At the r2SCAN meta-GGA level, the barium calcium tin antimonide BaCaSn$_2$Sb$_4$ (Pmc2$_1$) shows a formation energy of -0.59 eV atom⁻¹.
According to r2SCAN+rVV10, the mercury telluride Hg$_2$Te (P3m1) has a formation energy of -0.10 eV atom⁻¹.
At the r2SCAN+rVV10 level, As9F (P3) shows a formation energy of -0.22 eV atom⁻¹.
At the r2SCAN meta-GGA level, Li$_6$O$_2$(O$_2$) (P2/m) shows a formation energy of -1.77 eV atom⁻¹.
At the r2SCAN+rVV10 level, the indium tin antimonide InSn$_3$Sb (Imma) shows a formation energy of -0.01 eV atom⁻¹.
According to r2SCAN meta-GGA, cubic AlV$_2$O$_4$ has a formation energy of -2.83 eV atom⁻¹.
At the r2SCAN meta-GGA level, Fe5Si3 (Pbam) shows a formation energy of -0.15 eV atom⁻¹. Experimentally, Fe5Si3 (P63/mcm) has a formation enthalpy of -244.8 kJ/mol.
According to r2SCAN+rVV10, Si$_3$As$_2$Se$_3$ (P1) has a formation energy of -0.31 eV atom⁻¹.
At the r2SCAN+U level, the iron oxide FeO (P4$_2$/mmc) shows a formation energy of -1.37 eV atom⁻¹. As measured, FeO (Fm-3m) has a formation enthalpy of -272 kJ/mol (powder, tabulated thermochemical value).
According to r2SCAN meta-GGA, KBaBi$_2$MnFe$_3$O$_{10}$ (Pmm2) has a formation energy of -1.79 eV atom⁻¹.
At the r2SCAN meta-GGA level, the niobium carbide Nb$_7$C$_2$ (R-3m) shows a formation energy of -0.23 eV atom⁻¹.
According to r2SCAN meta-GGA, the Pd-Ag-Ga compound PdAgGa$_2$ (P2$_1$/m) has a formation energy of -0.29 eV atom⁻¹.
According to r2SCAN+rVV10, the gold niobium selenide AuNbSe$_4$ (P2$_1$/c) (no spin) has a formation energy of -0.54 eV atom⁻¹.
According to r2SCAN meta-GGA, Cs$_2$KMgInSn$_3$ (P2$_1$2$_1$2$_1$) has a formation energy of -0.30 eV atom⁻¹.
At the r2SCAN meta-GGA level, the Zr-Co-Pd-Sn compound Zr$_3$Co$_2$Pd$_2$Sn$_3$ (I-4m2) shows a formation energy of -0.63 eV atom⁻¹.
At the r2SCAN meta-GGA level, Y$_2$GeO (I-42d) shows a formation energy of -1.91 eV atom⁻¹.
According to r2SCAN meta-GGA, the lanthanum titanium vanadium oxide LaTiVO$_6$ (P4mm) has a formation energy of -3.14 eV atom⁻¹.
At the HSE06 hybrid DFT level, Ga$_5$As$_3$P$_2$ (Imm2) shows a formation energy of -0.47 eV atom⁻¹.
At the r2SCAN+rVV10 level, Cr2GeTe3 (P-3) shows a formation energy of -0.34 eV atom⁻¹.
At the r2SCAN meta-GGA level, PdB3 (P63/mmc) shows a formation energy of 0.22 eV atom⁻¹.
According to r2SCAN+rVV10, the bismuth gallium zirconium oxide BiGaZrO$_5$ (Pbam) has a formation energy of -2.40 eV atom⁻¹.
At the r2SCAN meta-GGA level, the strontium zirconium oxide SrZr$_2$O$_5$ (Pna2$_1$) shows a formation energy of -3.45 eV atom⁻¹.
According to r2SCAN meta-GGA, the thorium carbide ThC (Cmcm) has a formation energy of -0.22 eV atom⁻¹. Experiment gives ThC (Fm-3m) a formation enthalpy of -0.642 eV/atom (298.15 K, combustion calorimetry).
According to r2SCAN meta-GGA, the aluminum boride Al$_6$B (P-3m1) has a formation energy of 0.21 eV atom⁻¹.
According to r2SCAN meta-GGA, the V-Sn compound V$_7$Sn (Im-3m) has a formation energy of -0.01 eV atom⁻¹.
According to r2SCAN meta-GGA, the Ba-Zn-Bi compound Ba$_3$Zn$_3$Bi$_4$ (P2$_1$/m) has a formation energy of -0.68 eV atom⁻¹.
According to r2SCAN meta-GGA, Sc2Fe3Si3 (C2/m) (no spin) has a formation energy of -0.41 eV atom⁻¹.
At the r2SCAN meta-GGA level, the indium carbide In$_5$C$_3$ (P-3m1) shows a formation energy of 0.86 eV atom⁻¹.
At the r2SCAN meta-GGA level, Sr2CrRuO6 (Fm-3m) shows a formation energy of -2.44 eV atom⁻¹.
According to r2SCAN meta-GGA, the W-Ru-Ir-Pt compound WRuIr$_2$Pt (C2/m) has a formation energy of -0.28 eV atom⁻¹.
At the r2SCAN+rVV10 level, the ruthenium iridium oxide RuIr$_2$O$_7$ (C222$_1$) shows a formation energy of -0.95 eV atom⁻¹.
At the r2SCAN+rVV10 level, Ru$_2$P$_2$Se (P2$_1$) shows a formation energy of -0.61 eV atom⁻¹.